DFT results

SevenNet-l3i5 (machine-learned potential) gives In3AlO6 (R3) a cell volume per atom of 12 A^3/atom.
DFT-PBE predicts that BeCdSi₂P₄ (I4̄) (under 8 GPa) has a cell volume per atom of 18 A^3/atom.
optB88-vdW gives WTaSe₂Te₂ (P3m1) (under 8 GPa) a cell volume per atom of 22 A^3/atom.
PW91 predicts that AlN (F-43m) has a cell volume per atom of 11 A^3/atom. When AlN (P63mc) is measured, the volume is 10.43 Å³/atom (diffraction).
rigid-ion Morse (force field) gives Si₂GeO₆ (C222) (ε_biax = +2% in the (010) plane) a cell volume per atom of 15 A^3/atom.
DFT (LDA) predicts that MgS (magnesium sulphide) (P6₃mc) has a cell volume per atom of 22 A^3/atom. In the lab, MgS (Fm-3m) shows a volume of 17.61 Å³/atom (diffraction).
rVV10 predicts that AlB2N3 (Fmm2) has a cell volume per atom of 10 A^3/atom.
DFT (LDA) gives TiN (titanium mononitride) a cell volume per atom of 9 A^3/atom. In the lab, TiN (Fm-3m) shows a volume of 9.51 Å³/atom (diffraction).
DFT-PBEsol predicts that cubic perovskite SrVO₃ (ε_biax = +0.5% in the (111) plane) has a cell volume per atom of 11 A^3/atom. In experiments on unstrained SrVO3 (Pm-3m), the volume is 11.33 Å³/atom (diffraction).
DFT-PBE predicts that SrLaFe₂O₆ (P4/mmm) (spin-restricted) has a cell volume per atom of 11 A^3/atom.
rigid-ion Morse (force field) gives MgZn₆O₇ (Cm) (ε_biax = +0.5% in the (001) plane) a cell volume per atom of 12 A^3/atom.
MEAM (force field) gives 6H-SiC (P63mc) (+1.5% biaxial strain in the (0001) plane) a cell volume per atom of 11 A^3/atom. In experiments on unstrained SiC (6-layer polytype, P63mc), the volume is 10.36 Å³/atom (diffraction).
GFN1-xTB (tight binding) predicts that β-tin (I4₁/amd) has a cell volume per atom of 22 A^3/atom. Measurements on it find a volume of 27.05 Å³/atom (diffraction).
rSCAN gives rock-salt PbTe (Fm-3m) a cell volume per atom of 35 A^3/atom. Measurements on PbTe (Fm-3m) find a volume of 33.61 Å³/atom (298 K, diffraction).
DFT-PBE gives ScPb₂TaO₆ (Pmm2) ([001] axis strained uniaxially by +1%) a cell volume per atom of 14 A^3/atom.
PET-OMat-S (machine-learned potential) predicts that Ge₈STe₇ (Pmmm) has a cell volume per atom of 26 A^3/atom.